[r2SCAN+SOC] cubic Sc6In2N (111) surface [Fm-3m, #225], 5.1-Å-thick slab: DOS within ~0.2 eV of EF = 1.359 states/eV per atom
[HSE06] Ta5W4Ru [P4/mmm], (110) surface, 9.0 Å film: DOS within ~0.2 eV of EF = 0.630 states/eV per atom
[HSE06] rhombohedral Mg3Y4Bi (11-20) surface [R-3m, #166], 13.3-Å-thick slab: DOS within ~0.2 eV of EF = 0.715 states/eV per atom
[r2SCAN+SOC] tetragonal Ba2CaReO6 (100) surface, 8.8-Å-thick slab: DOS within ~0.2 eV of EF = 0.499 states/eV per atom
[LDA] trigonal Fe2Co3Ge (10-10) surface [P-3m1, #164], 13.8-Å-thick slab: DOS within ~0.2 eV of EF = 1.020 states/eV per atom, spin polarization near the Fermi level = -48.37 %, max. atomic spin moment ms = 2.716 Bohr magnetons
[r2SCAN] CaZrP [P4/nmm]: DOS within ~0.2 eV of EF = 0.258 states/eV per atom
[r2SCAN] hexagonal HfZrB4 (11-20) surface [P6/mmm, #191], 7.9-Å-thick slab: DOS within ~0.2 eV of EF = 0.382 states/eV per atom
[WC] trigonal CuZnAs [P-3m1, #164]: DOS within ~0.2 eV of EF = 0.264 states/eV per atom
[r2SCAN+SOC] PdCu3 [I4/mmm], (100) surface, 7.4 Å film: DOS within ~0.2 eV of EF = 0.329 states/eV per atom
[vdW-DF3-opt2] ZrZn2Sb [I-4m2], (100) surface, 7.9 Å film: DOS within ~0.2 eV of EF = 0.590 states/eV per atom
[vdW-DF3-opt1] monoclinic Sr2Ni2Sn2N [C2/m, #12]: DOS within ~0.2 eV of EF = 0.512 states/eV per atom
[r2SCAN] orthorhombic FeB [Pnma, #62]: DOS within ~0.2 eV of EF = 0.599 states/eV per atom, spin polarization near the Fermi level = -32.97 %, max. atomic spin moment ms = 1.905 Bohr magnetons; vs measured: ordered moment 1.1 μB (for Fe, 4 K, magnetisation)